First-principles data

Calculations on Ga$_2$Sr (space group P6/mmm) with r2SCAN+D3(BJ)-ATM yield an enthalpy of formation of -0.61 eV/atom. Calculations on AgTi$_2$ (space group I4/mmm) with GGA-PBEsol yield an enthalpy of formation of -0.08 eV/atom. Experiment gives it a formation enthalpy of -6.901 kJ/mol (powder, direct synthesis calorimetry). With GGA-PBE, we obtain for InB$_2$N$_2$P (space group P3m1) an enthalpy of formation of -0.04 eV/atom. Calculations on famatinite-type In$_{0.25}$Ga$_{0.75}$P (space group I$\bar{4}$2m) with DFT-LDA yield an enthalpy of formation of -0.34 eV/atom. With GGA-PBEsol, we obtain for ordered Sn$_{0.5}$Ge$_{0.5}$Se$_2$ (space group I$\bar{4}$) an enthalpy of formation of -0.24 eV/atom. With SCAN, we obtain for ordered AlP$_{0.75}$As$_{0.25}$ (space group R3m) (remark: doubtful: it includes the strain energy of another functional's geometry) an enthalpy of formation of -0.71 eV/atom. With GGA-PBEsol, we obtain for MoW$_2$Ta (space group Pmmm) an enthalpy of formation of -0.11 eV/atom. Calculations on InAg$_2$Au (space group P3m1) with GGA-PBEsol yield an enthalpy of formation of 0.00 eV/atom. Calculations on vacancy-ordered double perovskite SnRb$_2$Cl$_6$ (space group Fm$\bar{3}$m) with GGA-PBEsol yield an enthalpy of formation of -1.55 eV/atom. As measured, it has a formation enthalpy of -1529 kJ/mol, or -1.761 eV/atom (powder, 298 K, solution calorimetry). Calculations on ordered Ga$_{0.5}$Al$_{0.5}$Sb (space group I$\bar{4}$2d) with GGA-PBEsol yield an enthalpy of formation of -0.11 eV/atom. With PET-MAD-S 1.6 (machine-learned potential), we obtain for RuZrNbC (space group P$\bar{6}$m2) an enthalpy of formation of -0.50 eV/atom. Calculations on CdK$_2$Cl$_4$ (space group I4/mmm) with vdW-DF2 yield an enthalpy of formation of -1.90 eV/atom. With GGA-PBE, we obtain for 211 MAX phase Ti$_2$CAl (remark: doubtful: it includes the strain energy of another functional's geometry) an enthalpy of formation of -0.75 eV/atom. With GGA-PBEsol, we obtain for WGeSi (space group P4/nmm) an enthalpy of formation of -0.23 eV/atom. With PET-OMat-S (machine-learned potential), we obtain for ZrMo$_2$CN$_2$ (space group P3m1) an enthalpy of formation of -0.54 eV/atom. Calculations on V$_3$S$_2$ (space group R32) with GGA-PBEsol yield an enthalpy of formation of -0.60 eV/atom. With r2SCAN+D3(BJ), we obtain for ordered Cs$_{0.25}$Na$_{0.75}$Cl (space group Pm$\bar{3}$m) (remark: doubtful: it includes the strain energy of another functional's geometry) an enthalpy of formation of -1.99 eV/atom. Calculations on In$_4$Ba (space group I4/mmm) with MACE-MPA-0 (machine-learned potential) yield an enthalpy of formation of -0.37 eV/atom. With GGA-PBEsol, we obtain for AlRu$_2$Mo (space group Fm$\bar{3}$m) an enthalpy of formation of -0.29 eV/atom. Calculations on Cu$_2$AgRu (space group P3m1) with PET-OMAD-S (machine-learned potential) yield an enthalpy of formation of 0.29 eV/atom. With DFT-LDA, we obtain for PtNi$_2$Ti (space group Fm$\bar{3}$m) an enthalpy of formation of -0.51 eV/atom. Calculations on NaCl-type BaS with PET-OMAD-S (machine-learned potential) yield an enthalpy of formation of -2.11 eV/atom. In experiments on it, the formation enthalpy is -443.5 kJ/mol (NaCl type, 298 K). With GGA-PBEsol, we obtain for NiAgCu2 (space group P4/mmm) an enthalpy of formation of 0.13 eV/atom. Calculations on Au2SnIn (space group P3m1) with GGA-PBEsol yield an enthalpy of formation of -0.03 eV/atom. Calculations on AuIr (space group P$\bar{6}$m2) with BLYP (remark: doubtful: it includes the strain energy of another functional's geometry) yield an enthalpy of formation of 0.53 eV/atom. Calculations on MoTiN$_2$ (space group P$\bar{6}$m2) with DFT-LDA yield an enthalpy of formation of -1.48 eV/atom. With GGA-PBEsol, we obtain for PdSr$_2$O$_3$ (space group Immm) an enthalpy of formation of -2.16 eV/atom. Calculations on ZnLa (space group Pm$\bar{3}$m) with revTPSS yield an enthalpy of formation of -0.27 eV/atom. Experiment gives it a formation enthalpy of -60 kJ/mol (give or take 0.053, at 298 K, by solution calorimetry in tin). Calculations on A15 GaNb$_3$ (space group Pm$\bar{3}$n) with GGA-PBEsol yield an enthalpy of formation of -0.22 eV/atom. With PET-OMat-S (machine-learned potential), we obtain for Al3PAs2 (space group I-4m2) an enthalpy of formation of -0.52 eV/atom. With rSCAN, we obtain for CsCl-type TlCa (space group Pm$\bar{3}$m) (remark: doubtful: it includes the strain energy of another functional's geometry) an enthalpy of formation of -0.53 eV/atom. Experiment gives TlCa (Pm-3m) a formation enthalpy of -163.2 kJ/mol, or -0.8457 eV/atom. Calculations on ordered BaMo$_{0.5}$W$_{0.5}$O$_4$ (space group I$\bar{4}$) with GGA-PBEsol yield an enthalpy of formation of -2.67 eV/atom.